Ca3ZnO4 in P-43m, No. 215 by vdW-DF2 => heat of formation -2.9 eV per atom
Cs2ZrCl6 in Fm-3m by DFT (LDA) (remark: doubtful: it includes the strain energy of another functional's geometry) => heat of formation -2.2 eV per atom [experiment: formation enthalpy -1992 kJ/mol (298 K)]
YSc2AlN4 in P2/m, No. 10 by DFT-PBE => average electron effective mass 0.22 mₑ
ordered Mg0.75Zn0.25O in P3m1, No. 156, Au at the Zn position, 1 out of 4 by mBJ => total magnetic moment per cell 1 μB, maximum local spin moment 0.346 μB
TiAl2, (001)-oriented film, ≈12 Å thick, Al → Pt substitution at the outermost Al sites by DFT-PBE => total DOS at the Fermi energy 0.668 states/eV per atom
FeB-type TiB, (001) surface plane, film 9.1 angstroms in thickness by PET-OMat-S (machine-learned potential) => surface energy σ 2.9 J m⁻²
Li6F5Cl in P2/m, No. 10, O at the F position (site 2 of 3), 1 out of 10 by DFT-PBE => substitutional energy 4.0 eV
hexagonal Pd2Ge, (10-10) surface plane, film 11.6 angstroms in thickness by PET-MAD-S 1.6 (machine-learned potential) => surface energy σ 1.4 J m⁻²
InS in Pnnm, No. 58, (010) surface plane, film 5.3 angstroms in thickness by PBE+D3 => E_vac − EF 4.7 eV
In4O3Te3 in Cm, No. 8, (010) surface plane, film 4.2 angstroms in thickness by DFT (LDA) => electron affinity χ 4.2 eV
V2AlC MAX phase, neutral vanadium-site vacancy, supercell size: 32 atoms, reference: pure elements by vdW-DF-cx (remark: doubtful: it includes the strain energy of another functional's geometry) => energy of formation 4.0 eV
W4S7Te in P3m1, P substituting for S (site 2 of 7), 1 in 21 by PBE+D3(BJ) => substitutional energy 1.5 eV
rutile (TiO2), Cl at the O position, 1 out of 16 by DFT-PBE => substitutional energy 3.0 eV
AlB3P2As2 in R3m, No. 160, (11-20) surface plane, film 6.8 angstroms in thickness by PBE+D3(BJ) => ionisation energy 5.1 eV
wurtzite InP in P6_3mc, No. 186, (11-20) surface plane, film 10.4 angstroms in thickness by DFT-r2SCAN => electron affinity χ 3.9 eV [experiment: InP (F-43m): electron affinity 4.4 eV (approximate value)]
fluorite-type CoSi2 in Fm-3m, (111) surface, 15.3 Å film by SevenNet-l3i5 (machine-learned potential) => surface energy σ 1.3 J m⁻²
HfTiN in Cmmm by DFT-PBE => softest optical mode frequency at q = 0 (negative if unstable) 53.13 cm-1
ordered Cd0.5Zn0.5S in P3m1, No. 156, neutral S-site vacancy (next to 3 Cd and 1 Zn), 36 atoms per supercell by DFT-PBE => average outward relaxation of the first-neighbor shell around the defect -0.266 Å, maximum displacement of a host atom from its unrelaxed position 0.578 Å
YScInN3 in C2/m, No. 12 by PET-OMat-S (machine-learned potential) => G_VRH 97.45 GPa, Young's modulus (Voigt–Reuss–Hill average) 243.2 GPa, Poisson's ratio (Hill) 0.248, polycrystalline longitudinal sound velocity 6.892 km s⁻¹, aggregate shear-wave velocity VS 3.990 km s⁻¹, Debye temperature (elastic) 558.7 K
NbNiAl2 in I-4m2, No. 119 by MACE-MPA-0 (machine-learned potential) (remark: without LO-TO splitting) => ω_max(Γ) 354 cm-1
Co4HfZrSi4 in Cmmm, No. 65 by DFT-PBEsol => heat of formation -0.9 eV per atom
ordered As2S1.5Se1.5, two-dimensional crystal by DFT-PBE => a 3.687 Å, length of lattice vector b 9.546 Å, ⟨dNN⟩ 2.420 Å, vertical distance between the top and bottom atoms 5.754 Å, mean S NN distance 2.348 Å
chalcopyrite AgAlSe2 in I-42d, No. 122 by HSE06@PBE => calculated band gap 2.2 eV [experiment: band gap 2.55 eV]
MoRu2Al in Fm-3m, No. 225 by optB88-vdW => DOS within ~0.4 eV of EF 0.776 states/eV per atom
HfTi2N3 in P-3m1, No. 164, neutral Ti-site vacancy (site 3 of 3), supercell size: 48 atoms, reference: pure elements by DFT-PBEsol => energy of formation 4.0 eV
Bi2Sb2Te5Se in P1, No. 1, neutral Sb-site vacancy (site 2 of 2), supercell size: 30 atoms, reference: pure elements by PBE+D4 (remark: doubtful: it includes the strain energy of another functional's geometry) => energy of formation 2.1 eV
MoSi2-type Ti2Zn in I4/mmm, (001) surface, 10.7 Å film by DFT (LDA) => DOS within ~0.2 eV of EF 1.372 states/eV per atom
ordered Ge0.4Si0.6 in C2/m, No. 12, (100) surface plane, H-terminated 9.8 Å slab by DFT-PBEsol => ionisation energy 4.5 eV
Ta2NbN3 in P-62c, (10-10) surface, 13.6 Å film by DFT (LDA) (remark: doubtful: it includes the strain energy of another functional's geometry) => surface energy σ 3.7 J m⁻²
Ta3VO10 in P-4, No. 81 by PBE+U => calculated largest gap near EF 2.149 eV, calculated energy separation between the highest filled and lowest empty states 2.149 eV
SnPb3Se4 in Pm-3m, No. 221, neutral Sn on the Se site (next to 4 Pb and 2 Sn), supercell size: 32 atoms, reference: pure elements by DFT-r2SCAN => energy of formation 2.5 eV
BaSrNb2O6 in P4/mmm by SCAN (remark: doubtful: it includes the strain energy of another functional's geometry) => heat of formation -3.2 eV per atom